Calculated properties

According to PBEsol, PdCs$_3$F$_5$ (P4/mbm, no. 127) has a computed band gap E$_g$ of 2.21 eV.

At the PBE level, CdCuO4Pb2 (P4/mmm, tetragonal) shows a D$_{calc}$ of 7.897 g/cc, a mean nearest-neighbour distance of 2.124 Å, a cell parameter a of 3.858 Å, a cell parameter along the c axis of 9.243 Å and an avg. NN distance at the Cd site (2 neighbors) of 1.987 Å.

At the PBE level, InSc$_4$B$_2$N$_7$ (Cm, no. 8) shows a computed E$_g$ (direct) of 0.884 eV.

According to PBEsol, a sheet of HSnPO$_3$ has an ionisation energy of 6.08 eV.

According to PBE, TiSi (Cmmm) (-2% uniaxial strain along [100]) has a DOS within ~0.2 eV of E$_F$ of 0.589 states/eV per atom, a total energy per atom referenced to zero strain of 2.111 meV per atom and an applied uniaxial stress (σ > 0 for tension) of -2.458 GPa.

At the PBEsol level, CsGa7 (R-3m) (-3% uniaxial strain along [1-100]) shows a cell parameter along the c axis of 28.93 Å, a D$_{calc}$ of 5.691 g/cc, a mean nearest-neighbour distance of 2.701 Å, a min. Ga–1NN distance of 2.531 Å, a distance from Ga to its farthest first-shell neighbor of 2.853 Å and a mean lateral strain ε$_{lat}$ of 0.806 %. Measurements on unstrained CsGa7 (R-3m) find a = 6.62, c = 29.045 Å (diffraction).

At the r2SCAN level, SrCaO$_4$ (I422, no. 97) (+3% uniaxial strain parallel to [001]) shows a computed band gap E$_g$ of 3.13 eV.

At the PBE+D3(BJ) level, NbLuSe$_6$ (Pm, no. 6) (at a pressure of 2 GPa) shows a computed band gap E$_g$ of 0.00 eV.

At the r2SCAN level, Ta2TiW2C5 (C2/m) shows a cell volume per atom of 10.7 A^3/atom.

According to r2SCAN+D3(BJ), SnS$_2$ (I$\bar{4}$2d, no. 122) has a cell volume per atom of 27.1 A^3/atom.

According to r2SCAN, SrTiO3 (Amm2) (+1.6% uniaxial strain along [100]) has a total energy per atom referenced to zero strain of 2.589 meV per atom and an applied uniaxial stress (σ > 0 for tension) of 4.279 GPa.

At the r2SCAN+SOC level, Ga$_4$AsBi$_3$ (Amm2, no. 38) shows a computed band gap E$_g$ of 0.00 eV.